Computed values

Formula  Space group  System  Theory  Remark  Result  experimental value
Hf2CN  C2/m, No. 12  (1 0 0) face, d_slab = 4.9 Å  PBE  -  WF 3.5 eV  -
W3S5Se  Cm  -  PBE+D3(BJ)  -  computed VBM–CBM gap 0.9 eV  -
hafnon (hafnium(IV) silicate)  -  (1 1 0) face, d_slab = 11.7 Å  PBE  -  VBM depth below vacuum 7.9 eV  -
NbWSe4  P-6m2  Mo substituting for W, 1 in 4  r2SCAN+rVV10  -  a 3.383 Å; c 12.98 Å; mean dopant–neighbour distance over the 6 closest atoms 2.549 Å; per-atom volume change ΔV/V_0 0.090 %  -
TiVO4  I-4m2  (100) surface, 3.7 Å film  PBEsol  -  WF 4.7 eV  -
TiCu  Amm2, No. 38  Zr at the Ti position (site 3 of 3), x_Zr = 16.7%  PBEsol  -  mean density of states in a window of roughly ±0.4 eV centred on E_F 0.996 states/eV per atom  -
NbMoGe4  Pmc2_1, No. 26  neutral Mo vacancy, 24-atom cell, chemical potentials of the pure elements  PBE  doubtful: it includes the strain energy of another functional's geometry  E_form 2.0 eV  -
SnGe2STe2  Cm, No. 8  (0 1 0) face, d_slab = 4.2 Å  LDA  -  computed minimum direct band gap 1.149 eV  -
FeCoNi  Imm2, No. 44  neutral Fe vacancy, 27-atom cell, chemical potentials of the pure elements  LDA  -  E_form 2.0 eV  -
MoReS4  Pmmn, No. 59  atomically thin sheet, 4 layers thick  r2SCAN  -  computed VBM–CBM gap 0.0 eV  -
Ta2Nb4AsP5  Imm2, No. 44  -  r2SCAN  -  a 3.345 Å; unit cell dimension b 3.355 Å; c 34.55 Å  -
Sn3SiGe2C6  Cm, No. 8  (0 1 0) face, d_slab = 5.1 Å  PBE  -  WF 4.8 eV  -
MgHgZn2S4  P3m1, No. 156  (11-20) face, d_slab = 5.9 Å  PBEsol  -  mean nearest-neighbour (NN) spacing 2.331 Å; slab thickness d between the centres of the outermost atoms 4.550 Å; shortest interatomic distance 2.233 Å  -
Li2PNO6  R32, No. 155  Mn at the Li position, 1/8 substitution  AM05  doubtful: the moment doesn't fit the electron count, so bands are partly filled on this k-mesh  total spin moment per cell 4.593 μ_B; largest single-site spin moment (m_max) 4.408 μ_B  -
Rb8SeS3  Pm-3m  -  PBE  -  crystallographic density D_x 2.890 g/cc; mean nearest-neighbour (NN) spacing 3.412 Å; a 7.902 Å; mean interatomic distance between selenium and its 8 nearest neighbouring atoms 3.467 Å; mean interatomic distance between sulfur and its 8 nearest neighbouring atoms 3.407 Å  -
antimony arsenide  R3m, No. 160  (11-20) face, d_slab = 10.1 Å  r2SCAN+D4  -  VBM depth below vacuum 4.8 eV  -
diniobium pentoxide  Pmmn, No. 59  (0 1 0) face, d_slab = 12.9 Å  PBE  -  VBM depth below vacuum 5.9 eV  Nb2O5 (phase not stated): ionisation energy = 7.79 eV
GaAlAsSb  R3m, No. 160  (11-20) face, d_slab = 8.3 Å  PBEsol  -  VBM depth below vacuum 4.9 eV  -
scacchite (manganous chloride)  R-3m, No. 166  atomically thin sheet, 2 layers thick  LDA  not the ground state  VBM depth below vacuum 6.3 eV  -
GaGe8Si3  P1  middle pair  PW91  doubtful: it includes the strain energy of another functional's geometry  binding energy E_b of the defect pair (negative for attraction) 0.015 eV  -
Sb2SeTe2  R3m, No. 160  atomically thin sheet, 3 layers thick  PBE+D3(BJ)  -  energy of cleavage 0.5 J/m2  -
ScInN2  P3m1  (11-20) surface, 7.1 Å film  r2SCAN+D3(BJ)-ATM  -  electron affinity χ 3.1 eV  -
1T-tantalum(IV) selenide  P-3m1, No. 164  In at the Ta position, -3% biaxial strain in the (0001) plane, 1/9 doping  r2SCAN  doubtful: it includes the strain energy of another functional's geometry  substitution energy 3.2 eV  -
HfTi2N3  I4/mmm, No. 139  -  PET-MAD-S 1.6 (machine-learned potential)  -  B_0 239 GPa  -
tetradymite (Bi2Te2S)  R-3m  sheet, 2 layers  PBE+D3(BJ)  -  energy of cleavage 0.4 J/m2  -
AgHf2Sb3  P-4m2  Y substituting for Hf, 1 in 8  PBE  doubtful: it includes the strain energy of another functional's geometry  substitution energy -0.9 eV  -
titanium(III) nitride  -  (0 0 1) face, d_slab = 6.3 Å  PBEsol  -  mean density of states in a window of roughly ±0.2 eV centred on E_F 0.385 states/eV per atom  -
WMo  Cmmm, No. 65  (0 1 0) face, d_slab = 11.1 Å  LDA  -  WF 4.6 eV  -
rock-salt zirconium(III) nitride  -  (0 0 1) face, d_slab = 13.7 Å  PBE  -  mean density of states in a window of roughly ±0.2 eV centred on E_F 0.299 states/eV per atom  -
elemental silicon  I4_1/amd, No. 141  neutral Si self-interstitial, 32-atom supercell at +1% equibiaxial strain parallel to (001), pure elements as reservoirs  optB88-vdW  doubtful: it includes the strain energy of another functional's geometry  E_form 4.3 eV  -
Li3Al2  R-3m, No. 166  -  PBE  -  a 4.449 Å; c 14.10 Å  a = 4.482, c = 14.18 Å (powder X-ray diffraction)
GaAlN2  R3m  (11-20) surface, 6.3 Å film  HSE06  -  electron affinity χ 3.2 eV  -